Mg1 O5 Zr2 [Cmcm, no. 63] / rigid-ion Morse (force field) / Hill-averaged shear modulus GH: 68.69 GPa / VRH-averaged elastic modulus E: 180.5 GPa / Hill-averaged Poisson ratio: 0.314 / isotropic aggregate VP: 7.665 km/s / transverse elastic wave velocity in the polycrystal: 3.993 km/s / ΘD (elastic): 554.4 K
Co3NiSi4 [R3], -1% biaxial strain in the (11-20) plane / LDA / average volume per atom: 10.3 Å³/atom
Ge1 Ni1 Pt1 Si1 [Pm, no. 6], biaxially strained by -2% in the (010) plane / r2SCAN / electronic density of states near the Fermi level (within about 0.2 eV): 0.329 states/eV per atom
CoNi3Si8 [Pmmm], -1% biaxial strain in the (001) plane / PBE / minimum optical phonon frequency ω_min at the Γ point (imaginary modes negative): 121.1 cm-1
Au1 In4 [Ccce, no. 68] / PET-OMAD-S (machine-learned potential) / E_form: -0.12 eV per atom
Sr2MgWO6 [I4/m], -3% biaxial strain in the (001) plane / PBEsol / average volume per atom: 12.0 Å³/atom
strontium titanium trioxide [Amm2, no. 38], +3% strain applied along the [001] axis / PBE / εs: 64.7 [expt.: unstrained SrTiO3 (Pm-3m): static permittivity = 320 (ceramic, at 50 Hz, zero-bias value, Schering bridge)]
Co1 Fe1 Mn1 [P3m1, no. 156], +1.6% strain applied along the [11-20] axis / MEAM (force field) / average volume per atom: 11.7 Å³/atom
Hf1 O7 Si1 Y2 [Cm, no. 8] / PBE (remark: doubtful) / orientationally averaged effective hole mass (harmonic average): 1.753 mₑ
C1 N1 Zr2 [R-3m, no. 166], in the unit cell of Zr2NO / PW91 / electronic density of states near the Fermi level (within about 0.2 eV): 0.243 states/eV per atom / ⟨vF⟩: 8.342 10⁵ m/s
Al1 Ga1 Se8 V2 [C2, no. 5], biaxially strained by -1.5% in the (001) plane / PBEsol / cell parameter a: 7.593 Å / lattice parameter b: 10.00 Å / length of lattice vector c: 7.791 Å / mass density: 4.660 g cm⁻³ / mean nearest-neighbor separation: 2.297 Å / shortest Se–neighbor distance in the first coordination shell: 2.274 Å
TiMoN2 [P-3m1] / r2SCAN+rVV10 / E_form: -1.21 eV per atom
Bi1 Sb3 Te6 [Pm, no. 6], [010] axis strained by -3%, remaining dimensions unchanged / PBE+D3(BJ) / mean nearest-neighbor separation: 3.014 Å / shortest Sb–neighbor distance in the first coordination shell: 2.974 Å / longest Sb–neighbour distance in the first coordination sphere: 3.193 Å
Sn6SiO8 [P63mc], -1% uniaxial strain along [0001] / PBE / cell parameter a: 7.423 Å / length of lattice vector c: 11.94 Å / mass density: 5.063 g cm⁻³ / mean nearest-neighbor separation: 1.956 Å / shortest Sn–neighbor distance in the first coordination shell: 2.091 Å / longest Sn–neighbour distance in the first coordination sphere: 2.116 Å [expt.: unstrained Sn6SiO8 (P63mc): a = 7.374, c = 11.96 Å (diffraction)]
C4 Nb1 Ti3 [P-43m, no. 215] / SevenNet-l3i5 (machine-learned potential) / average volume per atom: 13.5 Å³/atom
Ge2 La1 Ru2 [I4/mmm, no. 139], (110) in-plane biaxial strain of +2%, no out-of-plane cell relaxation / PBEsol / computed bandgap: 0.00 eV
Ni1 Pd1 Si2 [Pmn2_1, no. 31], +2% strain applied along the [001] axis / PET-OMat-S (machine-learned potential) / average volume per atom: 13.7 Å³/atom
KO3Br [R3m], +4.5% shear strain between [0001] and [11-20] / rVV10 / orientationally averaged effective hole mass (harmonic average): 1.410 mₑ
Hg1 Ir3 N1 [Pm-3m, no. 221] / HSEsol / computed bandgap: 0.00 eV
Cd1 F6 Fe1 Mg1 [C2/c, no. 15] / PBE+U / maximum site-projected spin moment: 3.780 Bohr magnetons
Cl4 Cu1 In1 [P2/m, no. 10] / PET-OMAD-S+D3(BJ) (machine-learned potential) / average volume per atom: 21.1 Å³/atom
Pr3 Tl1 [Pm-3m, no. 221], in the unit cell of La3Tl / PBE (remark: doubtful) / electronic density of states near the Fermi level (within about 0.2 eV): 6.424 states/eV per atom
Ba1 Hf2 O6 Sr1 [P4/mmm, no. 123], biaxially strained by +1% in the (001) plane / revTPSS / electron effective mass m*: 0.48 mₑ
Al1 O7 Si2 Y1 [C2/m, no. 12] / PBE / average volume per atom: 11.3 Å³/atom
Ge1 O8 Sn3 [Pmm2, no. 25] / rigid-ion Morse (force field) / total energy with respect to the Immm-ordered phase: 4.738 meV atom⁻¹
FePd [R-3m] / PBEsol / cell parameter a: 2.672 Å / length of lattice vector c: 12.86 Å / mass density: 10.16 g cm⁻³ / mean nearest-neighbor separation: 2.641 Å / minimum pair distance r_min around Pd sites: 2.641 Å
TaVSe5 [Pm] / GLLB-SC / orientationally averaged effective hole mass (harmonic average): 1.302 mₑ
gallium(III) antimonide [Pmmn, no. 59] / PBE / electronic density of states near the Fermi level (within about 0.4 eV): 0.420 states/eV per atom / highest Gamma-point phonon wavenumber of the calculated cell: 148.9 cm-1
SnSi3Ge4 [Amm2], -3% biaxial strain in the (001) plane / PBE / cell parameter a: 3.939 Å / lattice parameter b: 7.894 Å / length of lattice vector c: 11.76 Å / mass density: 4.484 g cm⁻³ / mean nearest-neighbor separation: 2.422 Å / shortest Ge–neighbor distance in the first coordination shell: 2.369 Å
CoNiAl2 [Pm] / LAK / magnetization M: 0.32 μB per atom
Al3 As2 Sb1 [P3m1, no. 156], in the unit cell of Ga3SbAs2 / PBEsol / Hill-averaged shear modulus GH: 34.98 GPa / VRH-averaged elastic modulus E: 89.62 GPa / elastic stiffness constant C11: 120.8 GPa / elastic stiffness constant C12: 43.87 GPa / elastic stiffness constant C13: 38.17 GPa
TiTa4Ni3 [I4/mcm] / PBE / average volume per atom: 15.2 Å³/atom